First-principles data

| compound | symmetry | case | expt. | theory | remark | result |
|---|---|---|---|---|---|---|
| MoTaSe$_{4}$ | No. 8 | - | - | rVV10 | - | density of states within about 0.2 eV of the Fermi level 0.601 states/eV per atom |
| Zn$_{3}$Hg$_{2}$S$_{4}$Se | No. 160 | (11$\bar{2}$0) face, 4.0 Å slab | - | DFT-PBEsol | - | mean distance to the nearest neighbour 2.296 Å; distance between the film's outermost nuclei 2.600 Å; shortest distance between two atoms 2.234 Å |
| NbV2Si6 | C222 | (001) surface, 12.9 Å film | - | DFT-PBE | - | work function 4.22 eV |
| InGaN2 | P-4m2 | neutral In vacancy, under -0.5% of biaxial strain in the (001) plane (on the ordered crystal's own axes), 32-atom cell | - | PBEsol0 | - | net spin moment of the cell 3 μB; largest spin moment on one atom 0.537 μB |
| InGa2N3 | I-4m2 | under +2% of biaxial strain in the (001) plane (on the ordered crystal's own axes) | - | HSE06@PBE | - | computed widest gap near the Fermi level 1.744 eV; computed gap between filled and empty levels 1.744 eV |
| c-BN | - | (110) face, 3.8 Å slab | - | DFT-PBE | - | ionization energy 6.23 eV |
| Ta | Im-3m | neutral C interstitial, 32-atom cell, from the pure elements | - | MACE-MPA-0 (machine-learned potential) | - | formation energy -1.18 eV |
| Na2Te | Fm-3m | (110) surface, 15.5 Å film | - | HSE06@PBE | - | ionization energy 5.21 eV |
| PtSnSe$_{4}$ | No. 12 | sheet, 2 monolayers | - | DFT-PBE | - | computed smallest direct gap 0.713 eV |
| hcp Ni | - | - | Ni (Fm-3m): saturation moment per atom = 0.6 μB (bulk value) | DFT (r2SCAN) | - | magnetic moment 0.72 μB per atom |
| InSbTe$_{3}$ | No. 160 | - | - | optB88-vdW | doubtful | density of states within about 0.2 eV of the Fermi level 0.170 states/eV per atom |
| ScIn4AlN6 | Pm | - | - | DFT (r2SCAN) | - | computed band gap 1.18 eV |
| Ga$_{3}$As$_{2}$Sb | No. 156 | point defect V$_{\mathrm{Ga}}^{0}$ (site 2 of 6), 36-atom supercell | - | DFT-PBE | doubtful: the moment doesn't fit the electron count, so bands are partly filled on this k-mesh | net spin moment of the cell 0.778 μB; largest spin moment on one atom 0.092 μB |
| Li2Ag | R3m | (11-20) surface, 5.9 Å film | - | DFT-PBE | - | mean distance to the nearest neighbour 2.638 Å; distance between the film's outermost nuclei 5.489 Å; shortest distance between two atoms 2.622 Å |
| In$_{4}$As$_{3}$P | No. 215 | point defect V$_{\mathrm{P}}^{0}$, 32-atom supercell | - | DFT-PBE | - | mean outward shift of the defect site's first shell of neighbours -0.192 Å; largest shift of a host atom 0.192 Å |
| AlIr$_{2}$Si$_{2}$ | No. 164 | (10$\bar{1}$0) face, 10.7 Å slab | - | DFT-PBEsol | - | mean distance to the nearest neighbour 2.382 Å; distance between the film's outermost nuclei 9.256 Å; shortest distance between two atoms 2.361 Å |
| B4PN3 | Cm | - | - | DFT (LDA) | - | hole mass (harmonic mean over directions) 0.341 m_e; shear modulus (Hill average) 266.7 GPa; Young's modulus (Hill average) 615.9 GPa; highest zone-centre vibration of the computed cell 1097 cm⁻¹; energy of mixing from BN and BP in the P63mc structure 481.7 meV/atom; Poisson's ratio (Hill average) 0.155 |
| TaTiBa$_{2}$O$_{6}$ | No. 123 | point defect Ta$_{\mathrm{i}}^{0}$, 30-atom supercell | - | DFT-PBEsol | - | largest shift of a host atom 0.416 Å |
| BaSrF2Cl2 | Imma | - | - | PBE+SOC | doubtful: it includes the strain energy of another functional's geometry | formation energy -3.58 eV per atom |
| NiAs-type CrTe | P63/mmc | (11-20) surface, 8.3 Å film | bulk CrTe (B8_1 (NiAs type), P63/mmc): band gap = 0 eV (metallic, no gap) | DFT-PBE | - | computed band gap 0.00 eV |
| HfO2 | P42/nmc | (100) surface, 5.3 Å film | HfO2 (phase not stated): electron affinity = 2.7 eV | DFT-PBEsol | - | electron affinity 2.10 eV |
| SnS$_{2}$ | No. 227 | (001) face, 7.8 Å slab | bulk SnS2 (P-3m1): smallest direct gap = 2.88 eV (optical measurement) | DFT-PBEsol | - | computed smallest direct gap 0.999 eV |
| GaZrH$_{3}$ | No. 63 | (001) face, 8.2 Å slab | - | DFT-PBEsol | - | distance between the film's outermost nuclei 7.506 Å; shortest distance between two atoms 1.780 Å |
| Cu2As | P4/nmm | - | - | DFT (LDA) | - | density of states within about 0.2 eV of the Fermi level 0.360 states/eV per atom |